Calculated properties

- Mg6Bi2N (space group Fm-3m, cubic): DFT (LDA) mean atomic volume 19.9 Å³/atom
- Sr2RhAgN (space group P4/mmm, tetragonal): MACE-MPA-0 (machine-learned potential) mean atomic volume 23.1 Å³/atom
- Ag2PdO2 (space group C2/m, monoclinic): DFT (PBEsol) mean atomic volume 13.2 Å³/atom [measured: Ag2PdO2 (Immm): volume 13.56 Å³/atom (diffraction)]
- Sr2ZnNBi (space group P21/m): DFT (r2SCAN) mean atomic volume 25.9 Å³/atom
- CaZnSe2 (space group Cmmm, orthorhombic): WC mean atomic volume 30.0 Å³/atom
- SrMn2SiGe (space group Cmcm, orthorhombic): hybrid DFT (HSE06) mean atomic volume 20.9 Å³/atom
- Ba2Ag3HgGa6 (space group P-6m2): DFT (PBEsol) mean atomic volume 21.3 Å³/atom
- CdSnAsSb (space group I212121): DFT (r2SCAN) mean atomic volume 31.6 Å³/atom